YScAlN3 (space group P3m1), S substituting for N (next to 3 Sc and 3 Y), 1 in 12 by PBE -> theoretical widest gap near the Fermi level 0.267 eV, theoretical gap between filled and empty levels 0.000 eV
In₂Sc₃N₅ (space group C2/m), Co at the In position (Co_In), on 1 of 6 sublattice sites by PBE -> theoretical widest gap near the Fermi level 0.943 eV, theoretical gap between filled and empty levels 0.943 eV
Ag4ClI3 (space group P3m1) by HSE06@PBE -> theoretical widest gap near the Fermi level 2.043 eV, theoretical gap between filled and empty levels 2.043 eV
InGaAlAs3 (space group P3m1) by HSE06 -> theoretical widest gap near the Fermi level 0.817 eV, theoretical gap between filled and empty levels 0.817 eV
PdPt3S4 (space group Fmmm), neutral Pd-on-Pt antisite (site 2 of 2), 24-atom cell by HSE06 -> theoretical widest gap near the Fermi level 1.315 eV, theoretical gap between filled and empty levels 1.315 eV
Zr2GeSiO8 (space group I-4), neutral Si interstitial, 24-atom cell by HSE06@PBE -> theoretical widest gap near the Fermi level 2.475 eV, theoretical gap between filled and empty levels 2.475 eV
monoclinic HfO₂, Cu at the Hf position (Cu_Hf), Cu doping level: 25% by PBEsol -> theoretical widest gap near the Fermi level 3.590 eV, theoretical gap between filled and empty levels 0.000 eV [observed: undoped HfO2 (monoclinic, P21/c): band gap 5.8 eV]
bulk Janus 2H-MoSSe, Bi at the Mo position (Bi_Mo), on 1 of 8 sublattice sites by r2SCAN+D3(BJ) -> theoretical widest gap near the Fermi level 0.209 eV, theoretical gap between filled and empty levels 0.000 eV [observed: MoSSe (P3m1): optical gap 1.78 eV (film, 1 layer, 0 K, photoluminescence of the neutral exciton)]
Mg3ZnSi4N8 (space group P1), neutral N vacancy (site 2 of 8), 32-atom cell by HSE06 -> theoretical widest gap near the Fermi level 1.745 eV, theoretical gap between filled and empty levels 1.022 eV, net spin moment of the cell 1 μB, largest spin moment on one atom 0.075 μB
Tl₂Cs₂Cl₃F₃ (space group R3m) by HSE06@PBE -> theoretical widest gap near the Fermi level 3.217 eV, theoretical gap between filled and empty levels 3.217 eV
Sn₂Cd₂AsP₃ (space group C2), Se at the P position (Se_P) (site 1 of 2), Se doping level: 8.33% by r2SCAN+D3(BJ)+SOC -> theoretical widest gap near the Fermi level 0.409 eV, theoretical gap between filled and empty levels 0.000 eV
Al₂InSc₃N₆ (space group P3m1), neutral vacant Sc site (Va_Sc) (site 3 of 3), 48-atom host supercell by HSE06 (remark: doubtful: the moment doesn't fit the electron count, so bands are partly filled on this k-mesh) -> theoretical widest gap near the Fermi level 0.834 eV, theoretical gap between filled and empty levels 0.000 eV, net spin moment of the cell 1.5 μB, largest spin moment on one atom 0.401 μB
willemite-II Si₃N₄ (space group I4̄3d) by HSE06@PBE -> theoretical widest gap near the Fermi level 5.487 eV, theoretical gap between filled and empty levels 5.487 eV [observed: Si3N4 (amorphous): band gap 5.0 eV (298 K)]
Al₂GaN₃ (space group P2) by PBEsol+D3(BJ) -> theoretical widest gap near the Fermi level 3.228 eV, theoretical gap between filled and empty levels 3.228 eV [observed: Al2GaN3 (alloy, P63mc): band gap 4.87 eV (film, optical transmittance and reflectance)]
GeSi₂O₆ (space group C2) by PBE -> theoretical widest gap near the Fermi level 4.564 eV, theoretical gap between filled and empty levels 4.564 eV
AlGaPAs (space group Pmm2), neutral vacant As site (Va_As), 32-atom host supercell by LDA (remark: doubtful: the moment doesn't fit the electron count, so bands are partly filled on this k-mesh) -> theoretical widest gap near the Fermi level 0.233 eV, theoretical gap between filled and empty levels 0.000 eV